Simulation summary

formula; space group; case; experiment; method; remark; result
Bi2RuFeO6; R3; -; -; GGA-PBEsol; doubtful; spin polarisation near the Fermi level 21.79 %
TiVO4; Pc, No. 7; -3% biaxial strain in the (010) plane; -; GGA-PBEsol; doubtful: the average over energy may be far from the value at the Fermi level itself, and can even change the other way; spin polarisation near the Fermi level 75.52 %
Ba2TiRuO6; P4/mmm, No. 123; -; -; r2SCAN+rVV10; doubtful; "spin polarisation near the Fermi level -82.69 %; largest spin moment on one atom 1.412 μB"
MnPtSb; P42/mmc, No. 131; -; MnPtSb (F-43m): ordered moment = 4.02 μB (for Mn, XMCD sum rules); DFT-LDA; -; "spin polarisation near the Fermi level -24.70 %; largest spin moment on one atom 4.105 μB"
Sr2CeWS6; P4/mmm, No. 123; at 2 GPa; -; GGA-PBEsol; -; spin polarisation near the Fermi level -0.43 %
Ca2TiVO6; P4/mmm; -; -; GGA-PBE; -; spin polarisation near the Fermi level 43.82 %
Sc2MnS4Cl2; I4/mmm, No. 139; +2.25% shear strain between [110] and [001]; -; PW91; doubtful: the average over energy may be far from the value at the Fermi level itself, and can even change the other way; spin polarisation near the Fermi level 89.38 %
VSiCSn; Pmm2, No. 25; -; -; GGA-PBE; not the ground state; "spin polarisation near the Fermi level 3.52 %; largest spin moment on one atom 1.359 μB"
ordered Co2Si0.25Ge0.75; P-6m2, No. 187; -; -; r²SCAN; -; "spin polarisation near the Fermi level -53.79 %; largest spin moment on one atom 1.801 μB"
VHfS2Se2; -; 2D form; -; GGA-PBE; -; "spin polarisation near the Fermi level 83.09 %; largest spin moment on one atom 1.167 μB"
CaIrO3-type NaCoF3; -; -; NaCoF3 (Pnma): ordered moment = 3.4 μB (for Co, 4.2 K); GGA-PBEsol; -; "spin polarisation near the Fermi level -100 %; largest spin moment on one atom 2.547 μB"
CoMnP; Pnma, No. 62; -; -; GGA-PBEsol; doubtful: differences from other cells or methods may come from unequal k-meshes, smearings or other settings; spin polarisation near the Fermi level -15.30 %
T′-La4Ni3O8; -; +1% biaxial strain in the (001) plane; -; GGA-PBE; -; "spin polarisation near the Fermi level -39.76 %; largest spin moment on one atom 0.555 μB; energy relative to the unstrained cell 2.725 meV/atom; mean in-plane stress, positive in tension 3.247 GPa"
TiAlO3; R-3; -; -; GGA-PBEsol; -; "spin polarisation near the Fermi level 97.29 %; largest spin moment on one atom 0.828 μB; energy relative to the R32 structure -25.86 meV/atom"
CaHfFe4; P-6m2; spins ferromagnetic; -; GGA-PBE; doubtful; spin polarisation near the Fermi level -25.05 %
Fe4Co; Fmmm; -; -; GGA-PBEsol; -; "spin polarisation near the Fermi level 7.33 %; largest spin moment on one atom 2.476 μB"